First-principles data

TaMoS4 [P-6m2] by PBE+D3(BJ) → bulk modulus 61 GPa
ordered NiGe₀.₂₅Si₀.₇₅ [R3, No. 146] by MACE-MPA-0 (machine-learned potential) → bulk modulus 174 GPa
Li₂SbNbO₆ [R3̄, No. 148] by PET-OMAD-S (machine-learned potential) → bulk modulus 140 GPa
Co₇Cu [C2/m, No. 12] by MEAM (force field) → bulk modulus 184 GPa
LaSc₂N₃ [P3̄m1, No. 164] by MACE-MPA-0 (machine-learned potential) → bulk modulus 166 GPa
SnPbGa₂P₂As₂ [Cm, No. 8] by PET-MAD-S 1.6 (machine-learned potential) → bulk modulus 61 GPa
NiO [F4̄3m, No. 216], on the lattice of ZnO by MACE-MPA-0 (machine-learned potential) → bulk modulus 130 GPa; vs measured: NiO (low-pressure distorted rock salt, Fm-3m): bulk modulus 192 GPa (powder, 295 K, synchrotron XRD in diamond anvil cell)
HfZrCl8 [P2] by MACE-MPA-0+D3(BJ) (machine-learned potential) → bulk modulus 14 GPa